DFT results

| formula | symmetry | method | T_Debye [K] | experiment |
|---|---|---|---|---|
| PtTe | R-3m, #166 | r²SCAN0 | 183 | - |
| zinc-blende AlAs | F-43m | HSEsol | 402 | Debye temperature = 417 K (sphalerite) |
| Nb2AlC MAX phase | P63/mmc, #194 | DFT-r2SCAN | 583 | Debye temperature = 577 K (211 MAX phase, from elastic constants) |
| rock-salt silver chloride | - | r²SCANh | 154 | Debye temperature = 183 K (298 K, calorimetric, room temperature fit) |
| Ti2CS | P63/mmc | HSEsol | 814 | Debye temperature = 611 K (211 MAX phase, calorimetric) |
| BaMn2Sb2 | I4/mmm, #139 | B3LYP | 179 | Debye temperature = 202 K (tetragonal ThCr2Si2-type, calorimetric, heat capacity) |
| EuZn2P2 | P-3m1, #164 | PBE0 | 356 | - |
| nickel oxide | Fm-3m, #225 | DFT-HSE06 | 632 | Debye temperature = 579 K (298 K, from elastic constants, sound velocities) |
| LuCoC2 | Amm2 | B3LYP | 469 | Debye temperature = 444 K (orthorhombic CeNiC2-type, calorimetric, low temperature specific heat) |
| Nb3Ir | Pm-3n, #223 | r²SCAN0 | 428 | Debye temperature = 377 K (calorimetric, specific heat) |
| Laves phase CsBi2 | Fd-3m | HSE06+D3 | 127 | Debye temperature = 123 K (single crystal, calorimetric, low-temperature specific heat) |
| fcc lead | - | B3LYP | 100 | Debye temperature = 88 K (approximate value) |
| rhombohedral boron carbide | - | r²SCAN0 | 1500 | Debye temperature = 1480 K (polycrystal, from elastic constants, ultrasonic pulse-echo overlap) |
| berthierite (FeSb2S4) | - | DFT-HSE06 | 228 | Debye temperature = 247 K (orthorhombic berthierite, ceramic, calorimetric, heat capacity below 6 K) |
| PtHg2 | P4/mmm, #123 | r²SCAN0 | 185 | Debye temperature = 167 K (tetragonal, from recoil-free fraction, two-phase HgPt + Hg2Pt sample, 199Hg Mössbauer spectroscopy) |
| phenakite-type lithium molybdate | - | PBE0 | 355 | - |
| B33 ZrNi | - | r²SCANh | 301 | Debye temperature = 270 K (CrB type) |
| rock-salt europium monoxide | - | r²SCAN0 | 357 | Debye temperature = 350 K (single crystal, from elastic constants, from ultrasonic elastic constants at 78 K) |
| CsCl-type CsBr | Pm-3m | r²SCANh | 141 | Debye temperature = 119 K |
| bcc barium | - | B3LYP | 99.6 | Debye temperature = 110.5 K |
| A15 niobium-germanium | Pm-3n, #223 | B3LYP | 232 | Debye temperature = 302 K (calorimetric, crystalline, low-temperature limit) |
| layered perovskite distrontium ruthenate | - | HSEsol | 512 | Debye temperature = 465 K (300 K, from elastic constants by resonant ultrasound spectroscopy) |
| GdRh2Si2 | I4/mmm | HSEsol | 474 | - |
| LaOs4Sb12 | Im-3, #204 | DFT-r2SCAN | 289 | Debye temperature = 270 K (single crystal, calorimetric, relaxation calorimetry) |